DFT results

MnFe2Ni3(1 1 0) surface (C2/m), 9.3 Å film | GGA-PBEsol (remark: doubtful) | N(E) within ~0.2 eV of E_F 1.197 states/eV per atom
Y5S7 (C2/m), Br at the S position (site 2 of 4), 1 in 21 | OFR2 | N(E) within ~0.4 eV of E_F 0.251 states/eV per atom
TiVCrMn (P4mm), Fe at the Mn position, 1 in 8 | r²SCAN | N(E) within ~0.4 eV of E_F 1.051 states/eV per atom
Zr3Mn3Ir3Si2Ge (Imm2) | DD-PBE0 | calculated energy gap 0.85 eV
Co2NiAl3(11-20) surface (P3m1), 6.7 Å film | GGA-PBEsol | electron work function 4.27 eV
Mg2Sc3Ag (P4/mmm), Li substituting for Ag, 25% Li | vdW-DF3-opt1 | N(E) within ~0.4 eV of E_F 1.135 states/eV per atom
Zn4Se3Te (Amm2), neutral Zn vacancy (next to 4 Se), 32-atom cell, from the pure elements | GGA-PBEsol | energy of formation 2.78 eV
PtNi5 (P4/mmm), (110) surface, 7.3 Å film | r2SCAN+rVV10 | N(E) within ~0.2 eV of E_F 1.214 states/eV per atom | near-E_F spin polarization -71.88 % | maximum local spin moment 0.948 μB
ZrSHBr, neutral S-on-Br antisite in a sheet, 48-atom cell | r²SCAN | total spin magnetic moment of the cell 1 μB | maximum local spin moment 0.063 μB
wurtzite gallium(III) nitride, As at the Ga position, 1 in 18 | HSE06 | calculated widest gap in the density of states around E_F 2.026 eV | calculated ε(lowest unoccupied) − ε(highest occupied) 2.026 eV [experiment: undoped GaN (P63mc): band gap 3.36 eV (300 K, direct)]
SrMg6AlIn (P4mm) | MACE-MPA-0 (machine-learned potential) | volume 25.1 Å³ per atom
Sn3Ge5Se5Te3 (Pm), neutral Sn vacancy (next to 2 Se and 1 Te), 32-atom cell, from the pure elements | PET-OMat-S (machine-learned potential) (remark: doubtful: it includes the strain energy of another functional's geometry) | energy of formation 1.23 eV
tetragonal zircon BVO (I41/amd) | PET-OMat-S+D3(BJ) (machine-learned potential) | volume 14.6 Å³ per atom [experiment: volume 14.63 Å³/atom (diffraction)]
Ta2Nb2CN (P3m1) | r²SCAN | formation enthalpy -0.81 eV/atom
cobalt arsenic sulfide (P213), Se at the As position, 1 in 8 | GGA-PBEsol | energy of substitution 0.46 eV
IrRh2Zn (I-4m2) | PET-OMAD-S (machine-learned potential) | compression modulus 239 GPa